{"compound": "B2 TiZn", "space_group": "Pm-3m", "system": "(110) surface, 4.4 Å film", "method": "rSCAN", "calculated bandgap [eV]": 0.0}
{"compound": "bct Sn", "space_group": "I4/mmm", "system": "(110) surface, 20.1 Å film", "method": "LDA", "calculated bandgap [eV]": 0.0, "experiment": "bulk Sn (Fd-3m): band gap = 0 eV (at an unstated temperature)"}
{"compound": "TlGaSeTe", "space_group": "R3m", "method": "LDA", "calculated bandgap [eV]": 0.0}
{"compound": "IrTiO₄ (100) surface", "space_group": "#65", "system": "12.7 Å film", "method": "rev-vdW-DF2", "calculated bandgap [eV]": 0.0}